DFT results

Formula & Space group & System & expt. & Method & Cell volume per atom [Å³/atom] \\
\hline
In3B3P5As & P3m1 & - & - & PET-OMAD-S (machine-learned potential) & 18.1 \\
In$_2$Cs$_2$Br$_3$F$_3$ & R3m, no. 160 & +2.4% biaxial strain parallel to (0001) & - & PET-OMat-S (machine-learned potential) & 31.3 \\
IrCu2 & I4/mmm & -1.5% biaxial strain in the (110) plane & - & LDA & 11.9 \\
Sn$_2$Ni$_2$Cu$_3$Ag & Pm, no. 6 & +2% biaxial strain parallel to (001) & - & r2SCAN & 14.5 \\
W$_2$ZnMgO$_6$ & R3, no. 146 & - & - & BLYP & 11.4 \\
Ni$_4$CaSrAs$_4$ & C2/m, no. 12 & - & - & PBE & 17.7 \\
RuAg & Cmmm & at 3 GPa & - & MACE-MPA-0 (machine-learned potential) & 15.6 \\
HfTiVN3 & P3m1 & - & - & PW91 & 10.1 \\
InAlN2 & Pmn21 & -3% biaxial strain in the (001) plane & - & PET-MAD-S 1.6 (machine-learned potential) & 12.2 \\
ordered MoS$_{0.5}$Se$_{1.5}$ & P3m1, no. 156 & - & - & PBE+D3(BJ) & 19.1 \\
ordered Mg$_{0.25}$Zn$_{0.75}$O & Amm2, no. 38 & ε_[010] = -2%, uniaxial & - & rigid-ion Morse (force field) & 12.1 \\
NbNiSr$_2$O$_6$ & Fm$\bar{3}$m, no. 225 & - & - & PBE+U & 12.7 \\
Cu$_2$TaTi & Fm$\bar{3}$m, no. 225 & - & - & MACE-MPA-0 (machine-learned potential) & 14.6 \\
ordered Hf$_{0.5}$Ti$_{0.5}$O$_2$ & P$\bar{4}$m2, no. 115 & - & - & PET-OMat-S (machine-learned potential) & 10.7 \\
LiOsO3 & R-3c & +3% biaxial strain in the (10-10) plane & - & PET-MAD-S 1.6 (machine-learned potential) & 10.1 \\
ordered Cd$_{0.2}$Zn$_{0.8}$O & Cm, no. 8 & +0.8% biaxial strain parallel to (001) & - & MACE-MPA-0 (machine-learned potential) & 13.3 \\
VNb$_3$Se$_6$ & P6$_3$22, no. 182 & ε_[1$\bar{1}$00] = +0.75%, uniaxial & - & PET-OMat-S (machine-learned potential) & 20.5 \\
ordered In$_{0.5}$Al$_{0.5}$Bi & P3m1, no. 156 & - & - & PBE & 36.4 \\
rutile tin(IV) oxide & P4$_2$/mnm, no. 136 & -1.5% biaxial strain parallel to (001) & unstrained SnO2 (P42/mnm): volume = 11.92 Å³/atom (diffraction) & PW91 & 12.7 \\
AlGaO$_3$ & Cm, no. 8 & - & - & MACE-MPA-0 (machine-learned potential) & 10.3 \\
TaYIBr$_7$ & P1, no. 1 & - & - & optB88-vdW & 33.1 \\
Al$_4$Ga$_2$SbAs$_5$ & P3m1, no. 156 & - & - & PBEsol & 23.9 \\
RbW2O6 & Fd-3m & +0.8% biaxial strain in the (001) plane & - & LDA & 15.1 \\
Cd$_3$Se$_2$Te & P3m1, no. 156 & +1% biaxial strain parallel to (0001) & - & PBEsol & 30.4 \\